According to r²SCAN, bastnäsite-(La) (La(CO3)F) has a formation enthalpy of -2.95 eV/atom.
At the r2SCAN+rVV10 level, K3TlNbO3F3 (R3c) shows a mass density of 4.41 g/cc, a formation energy ΔE_cp relative to the most competing phases of 113 meV atom⁻¹ and an E_coh of 4.70 eV/atom.
At the r2SCAN+rVV10 level, NaNbS6 (Cc, No. 9) shows a calculated band gap E_g of 1.16 eV.
According to HSE06, Mg38GeO40 (Cmmm, No. 65) has a net spin moment of 0.00 μB/atom.
At the a learned potential, on a structure that the potential relaxed and DFT didn't level, Sm2RuSi (P2_1/m, No. 11) shows an equilibrium volume V_0 from ML force field relaxation only (no DFT relaxation) of 22.36 Å3/atom, a formation energy from a machine-learning potential on its own relaxed structure without DFT relaxation of -0.488 eV/atom and a ΔE_MLIP vs. competing phases (MLIP-relaxed, not DFT-relaxed) of 136 meV atom⁻¹.
According to derived from HSE06, and from the study of self-trapping (r2SCAN+rVV10, with the carrier's self-interaction removed), with any spin-orbit correction, CsRbC2O4 (P2_1/c, No. 14) has a calculated separation of the self-trapped hole level from the CBM (any SOC correction included in the gap) of 3.00 eV.
According to r2SCAN+rVV10, CaTe (F-43m) has a mass density of 3.19 g/cc and an E_coh of 3.96 eV/atom. As measured, CaTe (B1, Fm-3m) has a density of 4.33 g/cm³. As measured, CaTe (Fm-3m) has a cohesive energy of 662 kJ/mol (heats of formation).
According to r2SCAN+rVV10, Li2BaSi (Pmmn, No. 59) has a net spin moment of 0.00 μB/atom.
At the PBEsol level, Zr4Ni7Si8 (P-42m) shows a formation enthalpy of -0.86 eV/atom.
At the r²SCAN level, the Zr5Al2C3(0001) surface (R-3m, No. 166) shows a surface energy per unit area of 1.88 J m-2.
According to r2SCAN+rVV10, Ta9S (P4/nmm, No. 129) has a net spin moment of 0.00 μB/atom.
At the r2SCAN+rVV10 level, SrCd2As2 (P-3m1, No. 164) shows a mass density of 6.03 g/cc, a formation energy ΔE_cp relative to the most competing phases of -92 meV atom⁻¹ and an E_coh of 2.93 eV/atom.
At the r2SCAN+rVV10 level, ZnTiN2 (Cm) shows a mass density of 4.93 g/cc, a formation energy ΔE_cp relative to the most competing phases of 39 meV atom⁻¹ and an E_coh of 5.11 eV/atom.
At the r²SCAN level, Hf4Zr3SbO16 (P1, No. 1) shows a mass density of 8.17 g/cc, a formation energy ΔE_cp relative to the most competing phases of 61 meV atom⁻¹ and an E_coh of 7.20 eV/atom.
At the r2SCAN-L level, C15 NaAu2 shows a net spin moment of 0.00 μB/atom.
At the r2SCAN+rVV10 level, CsTaMoSe2S2 (Pmm2, No. 25) shows a G of 25 GPa and an elastic modulus of 65 GPa.
At the PBEsol level, RbNbO3 (R3m, No. 160) shows a G of 30 GPa and an elastic modulus of 81 GPa.
At the r²SCAN level, GaVSiO5 (Pnma) shows a mass density of 4.14 g/cc, a formation energy ΔE_cp relative to the most competing phases of 19 meV atom⁻¹ and an E_coh of 5.89 eV/atom.
According to DD-RSH-CAM with spin-orbit coupling, Ti2OsIr2Ge2 (F-43m, No. 216) has a calculated band gap E_g of 0.93 eV.
According to r²SCAN, the (103) surface of LiTa3Os4 (I4/mmm) has a surface energy per unit area of 3.35 J m-2.
According to r²SCAN, the HoAl3(10-11) surface (P6_3/mmc, No. 194) has a surface energy per unit area of 1.42 J m-2.
At the r²SCAN level, delta′-SrSiO3 shows a volume per atom of 13.7 Å3/atom. Experimentally, SrSiO3 (C2/c) has a volume of 14.92 Å³/atom (293 K, diffraction).
At the r²SCAN level, Cu3AuH (Pm-3m) shows a formation enthalpy of 0.05 eV/atom.
At the B3LYP level, Nb3S4 (P63/m) shows a formation enthalpy of -1.26 eV/atom.